RbNaH2O2 (Pm); RPBE; volume 18.9 Å³ per atom
MoWN2 (P-3m1, trigonal), m/n superlattice, m = 1, n = 1; PET-OMat-S (machine-learned potential); volume 10.1 Å³ per atom
PbSnSSe (P4/mmm, tetragonal); DFT-PBEsol; volume 26.2 Å³ per atom
AlInGa2Sb4 (Pm, monoclinic), m/n superlattice, m = 1, n = 1; DFT-PBEsol; volume 30.2 Å³ per atom
Co2AgPd (P-6m2, hexagonal), m/n superlattice, m = 1, n = 1; EAM (force field); volume 13.7 Å³ per atom
Be2YNbSiGe (P3m1), 1 + 1 superlattice; DFT-r2SCAN; volume 15.2 Å³ per atom
YScAlN3 (P2/c, monoclinic), m/n superlattice, m = 2, n = 2; DFT-PBEsol; volume 11.3 Å³ per atom
InGaPAs (Pmm2, orthorhombic); MACE-MPA-0 (machine-learned potential); volume 25.1 Å³ per atom
Sn4SSe2Te (Pm, monoclinic); DFT (LDA); volume 26.0 Å³ per atom
Mn3InC (Pm-3m, cubic); DFT-PBEsol; volume 11.5 Å³ per atom
La2SbO2 (I4/mmm); DFT-r2SCAN; volume 23.0 Å³ per atom
HfGeZr2O8 (P1, triclinic), m/n superlattice, m = 2, n = 2; DFT-PBE; volume 11.5 Å³ per atom
HfTiMo2CN3 (P3m1, trigonal), m/n superlattice, m = 2, n = 2; DFT-PBE; volume 10.7 Å³ per atom
MnNi3Al4 (P4/mmm, tetragonal); DFT-PBEsol; volume 11.9 Å³ per atom
CoNiCu (P3m1); PET-OMat-S (machine-learned potential); volume 11.1 Å³ per atom
ZrTi2VSi2Ge2 (Pmm2, orthorhombic), m/n superlattice, m = 1, n = 1; DFT-PBE; volume 15.9 Å³ per atom
CaBi2 (Cmcm); DFT-r2SCAN; volume 31.3 Å³ per atom [measured: volume = 30.82 Å³/atom (diffraction)]
In2PAs (Pmn21); GFN1-xTB (tight binding); volume 27.3 Å³ per atom
BaSrZrTiO6 (Pm), 1 + 1 superlattice; rigid-ion Morse (force field) (remark: doubtful); volume 13.6 Å³ per atom
AlGaP2 (P-4m2, tetragonal), m/n superlattice, m = 2, n = 2; PET-OMAD-S (machine-learned potential); volume 20.3 Å³ per atom
CrFeCN (P3m1), 4 + 4 superlattice; DFT-PBE; volume 9.7 Å³ per atom
Ta2NbVC2 (P3m1, trigonal), m/n superlattice, m = 2, n = 2; SevenNet-0 (machine-learned potential); volume 13.5 Å³ per atom
ZrCrN2 (P4/mmm, tetragonal); PET-OMat-S (machine-learned potential); volume 10.9 Å³ per atom
LaCoNiGe2 (P4/mmm, tetragonal), m/n superlattice, m = 2, n = 2; vdW-DF-C09; volume 16.9 Å³ per atom
Nb2Mo4IrPt (Pm); DFT (LDA); volume 15.4 Å³ per atom
MnNiSeTe (P3m1, trigonal); DFT-PBE; volume 18.8 Å³ per atom
Sr2Ca2As2O (Cmm2, orthorhombic), m/n superlattice, m = 2, n = 2; DFT-r2SCAN; volume 25.2 Å³ per atom
MgZnSn2O6 (Pm, monoclinic), m/n superlattice, m = 2, n = 2; rigid-ion Morse (force field); volume 11.6 Å³ per atom
Ta2WCo (Fm-3m, cubic); MACE-MPA-0 (machine-learned potential); volume 15.7 Å³ per atom
Zr6AlSn (Pm-3, cubic); DFT-r2SCAN; volume 21.8 Å³ per atom
HgMgSe2 (P6_3mc, hexagonal); DFT-PBEsol; volume 27.6 Å³ per atom
CoNiSi2Ge2 (R-3m), 2 + 2 superlattice; DFT-PBEsol; volume 13.7 Å³ per atom